{"formula": "hexagonal MgGeSe2", "sg": "P6_3mc", "xc": "r2SCAN+rVV10", "enthalpy of formation [eV atom⁻¹]": -0.68}
{"formula": "Sc3Mn2Zn", "sg": "P4/mmm", "xc": "AM05", "enthalpy of formation [eV atom⁻¹]": -0.03}
{"formula": "monoclinic Mg2Cd2HgSeTe4", "sg": "Cm", "case": "-2% biaxial strain in the (010) plane", "xc": "r²SCAN", "average volume per atom [Å^3/atom]": 32.6}
{"formula": "orthorhombic ZrZnSb2 (zirconium zinc antimonide)", "sg": "Amm2", "case": "on the lattice of ZrAlSb2", "xc": "r²SCAN", "DOS near E_F (about ±0.2 eV) [states/eV per atom]": 0.579, "intraband plasma frequency ω_p (isotropic average) [eV]": 4.918, "direction-averaged ρλ [10⁻¹⁶ Ω m²]": 13.59}
{"formula": "tetragonal LaYV2O8 (lanthanum yttrium vanadium oxide)", "sg": "I-4m2", "xc": "HSE", "theoretical direct band gap [eV]": 4.639}
{"formula": "rhombohedral LaBiSc2O6 (lanthanum bismuth scandium oxide)", "sg": "R3", "xc": "r2SCAN+D3(BJ)-ATM", "lowest zone-centre optic mode frequency (negative when imaginary) [1/cm]": 83.96, "one-third of the trace of the high-frequency dielectric tensor": 5.123, "directionally averaged long-wavelength refractive index": 2.264, "n_e − n_o": -0.088}
{"formula": "GeSi3", "sg": "P2/m", "xc": "Tersoff (force field)", "remark": "without LO-TO splitting", "top zone-centre optical mode [1/cm]": 529, "observed": "Si0.75Ge0.25 (diamond-type random alloy, Fd-3m): highest zone-centre phonon 502 cm⁻¹ (film, 300 K, Raman scattering)"}
{"formula": "γ-WO3", "xc": "r2SCAN0+SOC", "average volume per atom [Å^3/atom]": 13.4, "observed": "volume 13.22 Å³/atom (diffraction)"}
{"formula": "rhombohedral PtTe (platinum telluride)", "sg": "R-3m", "case": "-2.4% uniaxial strain along [1-100]", "xc": "r2SCAN+D3(BJ)", "unit-cell parameter a [Å]": 3.897, "unit cell dimension c [Å]": 20.35, "theoretical density [g/cm³]": 11.80, "mean distance to the closest neighbouring atom [Å]": 2.591, "d_min(Pt–first shell) [Å]": 2.591, "maximum distance from Pt to its first-shell neighbors [Å]": 2.724, "observed": "unstrained PtTe (ZrCl-type rhombohedral, R-3m): a = 3.961, c = 19.815 Å (200 K, hexagonal setting, single crystal x-ray diffraction)"}
{"formula": "monoclinic CaSn2O5 (calcium tin oxide)", "sg": "C2/c", "xc": "r2SCANh", "theoretical direct band gap [eV]": 3.117}
{"formula": "rhombohedral HfSi5C6", "sg": "R3", "case": "+3% biaxial strain in the (0001) plane, other dimensions held", "xc": "HSE", "theoretical band gap [eV]": 2.22}
{"formula": "TeS2", "sg": "R-3m", "case": "-1% biaxial strain in the (0001) plane", "xc": "PET-OMAD-S+D3(BJ) (machine-learned potential)", "remark": "doubtful: it relaxed to a cell whose proportions differ from the given one's by over 8%", "lowest zone-centre optic mode frequency (negative when imaginary) [1/cm]": 118.7}
{"formula": "monoclinic Ag4SiGeSe6", "sg": "Cm", "xc": "vdW-DF3-opt2", "remark": "doubtful: it includes the strain energy of another functional's geometry", "enthalpy of formation [eV atom⁻¹]": -0.15}
{"formula": "cubic ZrTaHf2 intermetallic", "sg": "Fm-3m", "xc": "DFT-LDA", "enthalpy of formation [eV atom⁻¹]": 0.14}
{"formula": "MoGeSi", "sg": "C2/c", "xc": "optB88-vdW", "average volume per atom [Å^3/atom]": 15.0}
{"formula": "rhombohedral LaHBrI", "sg": "R3m", "case": "at 1.5 GPa", "xc": "SevenNet-l3i5+D3(BJ) (machine-learned potential)", "average volume per atom [Å^3/atom]": 25.8}
{"formula": "orthorhombic Zr2P2TeSe", "sg": "Imm2", "xc": "PET-OMat-S (machine-learned potential)", "average volume per atom [Å^3/atom]": 20.6}
{"formula": "tetragonal Ti4Cr intermetallic", "sg": "I4/m", "xc": "SevenNet-l3i5 (machine-learned potential)", "bulk modulus K [GPa]": 108}
{"formula": "hexagonal HfVS2Te2", "sg": "P-6m2", "case": "on the lattice of HfMoS2Te2", "xc": "r2SCAN+rVV10", "magnetic moment [μB per atom]": 0.17}
{"formula": "trigonal Mg3HgO4 (magnesium mercury oxide)", "sg": "P3m1", "xc": "GGA-PBEsol", "average volume per atom [Å^3/atom]": 13.1}
{"formula": "orthorhombic Sr2ZrO4 (strontium zirconium oxide)", "sg": "Pbam", "xc": "r²SCAN", "theoretical density [g/cm³]": 5.232, "mean distance to the closest neighbouring atom [Å]": 2.220, "unit-cell parameter a [Å]": 6.052, "cell length b [Å]": 10.25, "unit cell dimension c [Å]": 3.381, "⟨d⟩ from the Zr site to its 6 NNs [Å]": 2.145}
{"formula": "TaIrGe", "sg": "F-43m", "xc": "GGA-PBEsol", "average volume per atom [Å^3/atom]": 17.7}
{"formula": "tetragonal Al3P2As", "sg": "I-4m2", "case": "+3% biaxial strain in the (001) plane, other dimensions held", "xc": "GGA-PBEsol", "strain energy per atom [meV per atom]": 20.48, "⟨σ_∥⟩ (tension positive) [GPa]": 4.873}
{"formula": "monoclinic NaY2AgSe4 (sodium yttrium silver selenide)", "sg": "P2/m", "xc": "DD-r2SCANH", "theoretical direct band gap [eV]": 3.290}
{"formula": "cubic ReRuRhGe (rhenium ruthenium rhodium germanide)", "sg": "F-43m", "xc": "HSE12", "theoretical band gap [eV]": 0.00}
{"formula": "orthorhombic Zr2MoN (zirconium molybdenum nitride)", "sg": "Immm", "xc": "GGA-PBEsol", "remark": "without LO-TO splitting", "top zone-centre optical mode [1/cm]": 723}
{"formula": "tetragonal YCuOSe", "sg": "P4/nmm", "xc": "DFT-LDA", "static dielectric constant ε_0": 18.2}
{"formula": "LaNbO4", "sg": "P21/c", "xc": "r²SCAN", "lowest zone-centre optic mode frequency (negative when imaginary) [1/cm]": -189.7, "one-third of the trace of the high-frequency dielectric tensor": 5.175, "directionally averaged long-wavelength refractive index": 2.275, "observed": "LaNbO4 (fergusonite, C2/c): refractive index 2.094 (single crystal, middle principal value)"}
{"formula": "tetragonal RuNiCu4 intermetallic", "sg": "P4/mmm", "xc": "GGA-PBEsol", "DOS near E_F (about ±0.2 eV) [states/eV per atom]": 0.708, "Voigt–Reuss–Hill shear modulus [GPa]": 71.29, "polycrystalline Young's modulus (Hill) [GPa]": 191.4, "elastic stiffness constant C11 [GPa]": 302.6, "elastic stiffness constant C12 [GPa]": 151.0, "elastic stiffness constant C13 [GPa]": 171.7}
{"formula": "tetragonal Ta2Cu3IrAl2 intermetallic", "sg": "P4mm", "case": "on the lattice of Ta2Ru3IrAl2", "xc": "BEEF-vdW", "DOS near E_F (about ±0.2 eV) [states/eV per atom]": 0.630}
{"formula": "chalcopyrite AgGaSe2", "case": "at 6 GPa", "xc": "MACE-MPA-0 (machine-learned potential)", "average volume per atom [Å^3/atom]": 23.3, "observed": "AgGaSe2 (I-42d) at ambient pressure: volume 24.26 Å³/atom (diffraction)"}
{"formula": "cubic WFeCoSi (tungsten iron cobalt silicide)", "sg": "F-43m", "xc": "r²SCAN", "lowest zone-centre optic mode frequency (negative when imaginary) [1/cm]": 202.8}